DFT results

1. Cd1 N3 Na1 O6 (R3): r2SCAN volume 13.5 Å³ per atom
2. Cd2 Sn1 Y1 (P4/mmm): r2SCAN volume 23.8 Å³ per atom
3. Dy2 Ga5 Pd3 (Ibam): r2SCAN volume 18.1 Å³ per atom
4. CaI2·2H2O (C2/m): rev-vdW-DF2 volume 19.9 Å³ per atom
5. Ge1 Li1 Ni1 Ru1 (P4/nmm): r2SCAN volume 12.0 Å³ per atom
6. fcc Th: r²SCAN+rVV10 volume 31.3 Å³ per atom; vs lab value: volume 32.86 Å³/atom (diffraction)
7. Hg7Sb2OF14 (P1): r2SCAN volume 19.7 Å³ per atom
8. Ga1 Si1 Te1 (R-3m): r²SCAN+rVV10 volume 26.6 Å³ per atom
9. LaAcBr6 (P-6): r²SCAN+rVV10 volume 32.1 Å³ per atom
10. Ge1 H1 Li1 Th1 (P-6m2): r2SCAN volume 16.2 Å³ per atom
11. Ba1 Nb1 O6 Ta1 (P6$_{3}$): PBEsol volume 15.4 Å³ per atom
12. CsAsS2O8 (P1): r²SCAN+rVV10 volume 15.3 Å³ per atom
13. Ti3N2H (R3m): r2SCAN volume 9.6 Å³ per atom
14. Ra3PbO (Pm-3m): r²SCAN+rVV10 volume 35.8 Å³ per atom
15. Al1 Sn1 Th4 (I422): r2SCAN volume 29.9 Å³ per atom
16. K1 Sc1 Te3 Zn1 (Cmcm): r2SCAN volume 31.4 Å³ per atom
17. Ac5Ge3 (P63/mcm): r2SCAN volume 34.8 Å³ per atom
18. NaPa3O8 (Cmmm): r²SCAN+rVV10 volume 13.1 Å³ per atom
19. Y2Zr3O9 (P1): HSE06 volume 12.5 Å³ per atom
20. Al1 C5 N5 Os1 (Imm2): r²SCAN+rVV10 volume 19.0 Å³ per atom
21. Cu1 H2 K1 (R-3m): r²SCAN+rVV10 volume 19.7 Å³ per atom
22. Ag1 Ga1 Ge1 Se4 (I-4): r²SCAN+rVV10 volume 25.4 Å³ per atom
23. Cs2RbCuS2 (C2/c): r²SCAN+rVV10 volume 36.4 Å³ per atom
24. B2 C4 Cs1 (Amm2): r2SCAN volume 15.5 Å³ per atom